PBEsol predicts that WFe2Al (space group Fm-3m) (remark: not the ground state) has a magnetic moment of 0.22 μB per atom.
PBEsol gives ErBi2O4Cl (space group P4/mmm) a magnetic moment of 0.38 μB per atom.
PBE gives PdFe (space group P4/mmm) (with the lattice vectors of NiFe) a magnetic moment of 1.47 μB per atom. Experiment gives unstrained Fe0.5Pd0.5 (alloy, Fm-3m) a saturation moment per atom of 1.604 μB.
PBE gives TiTa2NbCo8 (space group R3m) a magnetic moment of 0.17 μB per atom.
PBE gives vanadium(IV) oxide(B) (+1.6% (001) biaxial strain) a magnetic moment of 0.33 μB per atom.
PBE predicts that CaVIn9 (space group P63/mmc) has a magnetic moment of 0.25 μB per atom.
LAK predicts that joegoldsteinite (manganese thiochromite) (remark: not the ground state) has a magnetic moment of 1.57 μB per atom. Measurements on it find a saturation moment per atom of 0.171 μB (spinel, 1.5 K, extrapolated to zero field, magnetization).
PBE+U gives double perovskite Ba2CoWO6 a magnetic moment of 0.30 μB per atom. As measured, it has a saturation moment per atom of 0.21 μB (in a saturating field, 1.6 K, pulsed-field magnetization).
PBE predicts that Co4B3 (space group C2/c) (+0.5% uniaxial strain along [001]) has a magnetic moment of 0.18 μB per atom.
PBE predicts that Li2MgNi (space group P-43m) has a magnetic moment of 0.00 μB per atom.
LAK gives Fe3ZnC (space group Pm-3m) a magnetic moment of 1.41 μB per atom.
HSE06 predicts that ilmenite-type manganese metastannate (space group R-3) (+3% (0001) biaxial strain) has a magnetic moment of 0.00 μB per atom.
PBE gives Mg3CrAl9Si5 (space group P-62m) a magnetic moment of 0.03 μB per atom.
vdW-DF-cx predicts that AgNi (space group P3m1) (with the lattice vectors of AgCu) has a magnetic moment of 0.27 μB per atom.
r²SCAN gives MnCo4Ni3 (space group P-4m2) a magnetic moment of 1.58 μB per atom.
SCAN predicts that CrMn5GaGe (space group Amm2) (remark: doubtful) has a magnetic moment of 0.99 μB per atom.
PBE gives Hf4NiBi2 (space group I4/mcm) a magnetic moment of 0.00 μB per atom.
PBEsol predicts that HFeO2 (space group P-1) (at 6 GPa) has a magnetic moment of 0.00 μB per atom.
r²SCAN gives CrCoCuGa (space group P4mm) (under an applied pressure of 12 GPa) a magnetic moment of 0.00 μB per atom.
SCAN predicts that Fe2PtNi (space group Pmmm) has a magnetic moment of 1.74 μB per atom.
PBE+U gives Ca2FeIn2O6 (space group C2/m) a magnetic moment of 0.00 μB per atom.
LDA predicts that EuZnSiSe4 (space group Ama2) (+0.5% (010) biaxial strain) has a magnetic moment of 1.00 μB per atom.
PBEsol gives GdZnTl (space group P63/mmc) (-0.8% (0001) biaxial strain) a magnetic moment of 2.44 μB per atom.
PBE gives CrSbS3 (space group P3m1) a magnetic moment of 0.60 μB per atom.